DFT results

Q: What does rev-vdW-DF2 give for hexagonal niobium tungsten telluride NbWTe4 (P-6m2) (-1% [1-100] uniaxial strain)?
A: The V/N is 25.9 Å³/atom.

Q: What does LDA give for tetragonal In2S2SnTe2 (I-4m2)?
A: The V/N is 26.1 Å³/atom.

Q: What does SevenNet-0 (machine-learned potential) give for beta-Si3N4 (P63/m) (+2% uniaxial strain along [0001])?
A: The V/N is 10.8 Å³/atom.
In experiments on unstrained Si3N4 (P63/m), the volume is 10.40 Å³/atom (295 K, diffraction).

Task: estimate the PBE+SOC result for In5Sn (R32) (+2% biaxial strain in the (0001) plane).
Answer: V/N 28.2 Å³/atom

Task: estimate the PET-OMat-S (machine-learned potential) result for NiAs-type aluminium arsenide (P6_3/mmc) (under 4 GPa).
Answer: V/N 17.8 Å³/atom
In the lab, AlAs (F-43m) at ambient pressure shows a volume of 22.67 Å³/atom (diffraction).

Task: estimate the PBE result for Cs2Zn3N2Se (P6/mmm).
Answer: V/N 30.9 Å³/atom

Q: What does PBE give for tetragonal C5NbSi4 (I-4m2) (+1% [001] uniaxial strain)?
A: The V/N is 11.3 Å³/atom.

Q: What does r2SCAN give for monoclinic yttrium scandium gallium nitride YSc4GaN6 (C2)?
A: The V/N is 11.7 Å³/atom.

Task: estimate the PBEsol result for hexagonal titanium indium aluminum nitride Ti4InAlN2 (P-6m2) ((11-20)-plane biaxial strain: +1.2%).
Answer: V/N 13.7 Å³/atom

Task: estimate the PBE result for trigonal mercury manganese selenide HgMnSe2 (P3m1).
Answer: V/N 28.1 Å³/atom

Q: What does PET-OMat-S (machine-learned potential) give for In3GaAl2N6 (P3m1) (-1.2% biaxial strain in the (11-20) plane)?
A: The V/N is 13.3 Å³/atom.

Q: What does PBE give for monoclinic indium scandium aluminum nitride In2ScAlN4 (Cm) (-1% [100] uniaxial strain)?
A: The V/N is 14.2 Å³/atom.

Task: estimate the rev-vdW-DF2 result for cubic scandium bromide ScBr2 (Fm-3m).
Answer: V/N 25.7 Å³/atom

Q: What does PBEsol give for rhombohedral magnesium zinc oxide Mg4ZnO5 (R-3m) (-1.5% [0001] uniaxial strain)?
A: The V/N is 9.3 Å³/atom.

Task: estimate the SevenNet-l3i5 (machine-learned potential) result for tetragonal silver palladium tin oxide Ag2PdSnO4 (I-4m2).
Answer: V/N 13.5 Å³/atom

Q: What does PET-OMat-S (machine-learned potential) give for Si5Ge2Sn3 (Cm) (+2% biaxial strain in the (001) plane)?
A: The V/N is 25.7 Å³/atom.

Task: estimate the PET-OMat-S (machine-learned potential) result for orthorhombic hafnium tungsten oxide HfWO4 (Pmn2_1) ((001)-plane biaxial strain: +1.2%) (remark: doubtful: it relaxed to a cell whose proportions differ from the given one's by over 8%).
Answer: V/N 12.6 Å³/atom

Q: What does revTPSS give for rhombohedral AlBP2 (R3m)?
A: The V/N is 16.0 Å³/atom.

Task: estimate the PBEsol result for rhombohedral lanthanum iron aluminum oxide La2FeAlO6 (R-3).
Answer: V/N 10.8 Å³/atom

Task: estimate the LDA result for rutile germanium oxide (P4_2/mnm).
Answer: V/N 9.1 Å³/atom
Experimentally, it has a volume of 9.26 Å³/atom (diffraction).

Q: What does PBEsol give for PdAu (R-3m) (+1.5% biaxial strain in the (10-10) plane)?
A: The V/N is 16.1 Å³/atom.

Task: estimate the GFN1-xTB (tight binding) result for TaSi4C5 (Imm2).
Answer: V/N 11.8 Å³/atom

Task: estimate the PBEsol result for cubic lanthanum monoxide (Fm-3m).
Answer: V/N 16.5 Å³/atom

Task: estimate the LDA result for trigonal sodium gold silver phosphide NaAu2Ag2P4 (P-3m1).
Answer: V/N 19.9 Å³/atom